DFT results

HISS predicts that fluorite-type nickel disilicide (-2.25% (110) biaxial strain) (remark: without LO-TO splitting) has a maximum zone-center phonon frequency (no LO-TO splitting) of 388 cm⁻¹.
GAM predicts that Pt4Pd4ZnAg in C2/m, no. 12 has a density of states N(E) averaged over approximately EF ± 0.4 eV of 1.347 states/eV per atom and a ΔH_mix relative to Pt2Pd2Zn (Immm) and Pt2Pd2Ag (Immm) of 2.009 meV atom⁻¹.
r²SCAN predicts that YbNi2Si2 in I4/mmm, no. 139 (-1.5% (100) biaxial strain) has a wavenumber of the lowest-lying optical phonon at the Brillouin zone centre (negative if imaginary) of 134.7 cm⁻¹.
optB88-vdW gives BaRh2GeP in I4mm, no. 107 a density of states N(E) averaged over approximately EF ± 0.2 eV of 0.434 states/eV per atom.
r²SCAN predicts that Ba2ZrSnO6 in Fm-3m, no. 225 (pressure: 1.5 GPa) has a volume of 14.3 A^3/atom.
mBEEF predicts that AuBiO4 in I-4, no. 82 (remark: doubtful) has a directionally averaged hole effective mass (harmonic mean) of 1.994 m0.
GGA-PBEsol predicts that Mg2AgSb in Fm-3m, no. 225 has a polycrystalline P-wave velocity of 3.954 km/s, a polycrystalline shear wave velocity of 1.984 km/s and a Debye temperature ΘD from the average sound velocity of 240.6 K.
PET-OMAD-S (machine-learned potential) gives Sc2WB6 in P6/mmm, no. 191 a bulk modulus B of 222 GPa.
HSE12 gives Li4Be4AsP3 in Imm2, no. 44 an electron band mass of 0.31 m0.
HSE gives Cs2Ba2BiSb in P-4m2, no. 115 a formation energy from the elements of -0.74 eV/atom.
PET-MAD-S 1.6+D3(BJ) (machine-learned potential) gives Rb2PdCl3Br in Amm2, no. 38 a formation energy from the elements of -1.64 eV/atom.
rVV10 predicts that Ba4CaTe5 in I4/mmm, no. 139 (remark: doubtful: it includes the strain energy of another functional's geometry) has a formation energy from the elements of -1.76 eV/atom.
rVV10+SOC predicts that NbVS3Te in P3m1 has a magnetic moment per atom of 0.13 μB per atom.
optB88-vdW gives Ge5C in P21, no. 4 a calculated energy band gap of 0.00 eV.
SevenNet-0 (machine-learned potential) predicts that VIrNi in P63/mmc, no. 194 has a G_VRH of 55.18 GPa, a Hill Young's modulus EH of 152.3 GPa, a C11 of 285.1 GPa, a C12 of 193.9 GPa, a C13 of 124.3 GPa and a C33 of 464.6 GPa.
r²SCAN predicts that Ga5AlN6 in Cmmm, no. 65 (+1% (001) biaxial strain) has a volume of 9.3 A^3/atom.
PET-OMat-S (machine-learned potential) predicts that Sr4PbTe5 in I4/mmm, no. 139 has a formation energy from the elements of -1.48 eV/atom.
LDA gives SrCd4 in I4/mmm, no. 139 (lattice parameters set to SrIn4 values) a density of states N(E) averaged over approximately EF ± 0.2 eV of 0.612 states/eV per atom.
r²SCAN predicts that Ti2HfCN2 in Imm2, no. 44 (lattice parameters set to Ti2NbCN2 values) has an electron-phonon resistivity at 300 K of 15.0 uOhm cm.
r²SCAN gives BaCaAu2Bi2 in P-3m1, no. 164 a calculated density of 9.201 g/cm3, a mean nearest-neighbour distance of 3.034 Å, a cell length a of 4.851 Å, a c of 8.760 Å and a ⟨dNN⟩ (Bi site, 3-fold coordination) of 2.822 Å.
HSE predicts that Ti3IrGa5 in P-62m, no. 189 (lattice parameters set to Zr3IrGa5 values) has a calculated energy band gap of 0.00 eV.
GGA-PBEsol gives NaLi2Bi in R3m, no. 160 a calculated energy band gap of 0.00 eV.
PET-MAD-S 1.6+D3(BJ) (machine-learned potential) predicts that HgMg4S5 in I-4m2, no. 119 has a G_VRH of 18.38 GPa, a Hill Young's modulus EH of 49.99 GPa, a C11 of 90.22 GPa, a C12 of 35.51 GPa, a C13 of 53.13 GPa and a C33 of 70.82 GPa.
PBEsol+SOC gives HfVO4 in I41md, no. 109 a density of states N(E) averaged over approximately EF ± 0.4 eV of 0.370 states/eV per atom, a maximum atom-resolved spin moment of 0.992 μB and a largest magnitude of the atomic orbital moment μL of 0.024 μB.
r²SCAN predicts that CaScCu2Pb2 in P-3m1 (+1.5% biaxial strain in the (0001) plane, other dimensions held) has a mean nearest-neighbour distance of 2.841 Å, a minimum distance from Ca to its nearest neighbors of 3.332 Å and a longest center-to-vertex distance in the Ca coordination polyhedron of 3.797 Å.
Experimentally, unstrained InS (orthorhombic, Pnnm) has a smallest direct gap of 2.58 eV (single crystal, 10 K, optical absorption). LDA predicts that InS (indium monosulfide) in Pnnm, no. 58 (-3.6% (100) biaxial strain, out-of-plane dimension fixed) (remark: doubtful: the result may owe much to the strain of another method's geometry) has a calculated direct band gap of 1.733 eV.
r²SCAN gives RbK5P2 in P3m1, no. 156 (+1.5% (0001) biaxial strain) a wavenumber of the lowest-lying optical phonon at the Brillouin zone centre (negative if imaginary) of 48.62 cm⁻¹.
GGA-PBEsol predicts that YScO3 in Imma has a wavenumber of the lowest-lying optical phonon at the Brillouin zone centre (negative if imaginary) of -105.7 cm⁻¹.
MACE-MPA-0+D3(BJ) (machine-learned potential) predicts that InGa3Sb3As in Pm, no. 6 has a bulk modulus B of 55 GPa.
GGA-PBEsol predicts that gamma-triphosphorus pentanitride in Imm2, no. 44 (pressure: 16 GPa) has a calculated direct band gap of 2.790 eV.
r²SCAN gives Li2SOH2 in Pmn21 a formation energy from the elements of -1.23 eV/atom.
MACE-MPA-0 (machine-learned potential) gives LaCo3Pd2 in Cmmm (-1% uniaxial strain along [010]) a volume of 16.6 A^3/atom.